First-principles data

compound; symmetry; observed; method; remark; net magnetic moment μ [μB per atom]
Ti9C6Sb2; C2/m; -; r²SCAN; the magnetic order is undecided; 0.0
Mg₂Hf₃N; R3m; -; r²SCAN; the magnetic order is undecided; 0.1
La3GaC; Pnma; -; GGA-PBEsol; -; 0.0
CaLuAl₃O₇; P1̄; -; HSE; -; 0.0
Ac₂MgGeO₆; R3̄; -; SCAN; -; 0.0
Ag₃Hg; Amm2; -; r²SCAN; -; 0.0
CrRuRh₂InAs₁₂; P1̄; -; r²SCAN; -; 0.2
Li2Zr9C6O6; C2/m; -; r²SCAN; -; 0.0
LiAgAl₆; Fm3̄m; -; r²SCAN; -; 0.0
Co2IrB; Pnma; -; r²SCAN; -; 0.9
LiTaIrIn; F-43m; -; r²SCAN; -; 0.0
CeSc₂In₉(BO₃)₁₂; P3; -; r²SCAN; the magnetic order is undecided; 0.0
CaYNiGa₃; I4̄m2; -; GGA-PBEsol; -; 0.0
La₅Al₃Ti₃O₁₈; P3; -; HSE; -; 0.0
Na4CuSc2In3ZrS12; C2/m; -; r2SCAN+rVV10; -; 0.0
Ca₂Ni₇; R3̄m; -; r²SCAN; the magnetic order is undecided; 0.3
Sr₂Ca₇(O₂)(OH)₁₆; C2/m; -; r²SCAN; -; 0.0
SrAl₂C₂; Fddd; -; r²SCAN; -; 0.0
cubic strontium iron molybdenum oxide; -; Sr2FeMoO6 (B-site ordered tetragonal double perovskite, I4/m): saturation moment per atom = 0.38 μB (ceramic, 5 K, SQUID magnetometry); r²SCAN; -; 0.4
Cs2Rb2Ge4Ta2O15; C2; -; r²SCAN; -; 0.0
HgGaS2Cl; Pmn21; -; r2SCAN+rVV10; -; 0.0
KSrRh₃PtBi₄; P1̄; -; r2SCAN+rVV10; -; 0.0
corundum-type Mg₄Ta₂O₉; -; -; HSE; -; 0.0
Ca₈Sb₄H₂IBr; I422; -; r²SCAN; -; 0.0
yttrium hypocarbide electride; R3̄m; -; r2SCAN+rVV10; -; 0.1
ScInO₃; R3̄; -; HSE06+D3; -; 0.0
FeNi₂₄Ga₄Si₃; Pm3̄m; -; r²SCAN; -; 0.3
BaAgC₈; P6mm; -; r2SCAN+rVV10; -; 0.0
Ca₈In₂O₁₁; Cmcm; -; r2SCANh; -; 0.0
Pt2Zn; Pnma; -; r²SCAN; -; 0.0
MgBe₃Te₄; I4̄2m; -; r2SCAN+rVV10; -; 0.0
Na₂Sc₂₄Sb₆N₂₁; P3̄1m; -; r²SCAN; -; 0.0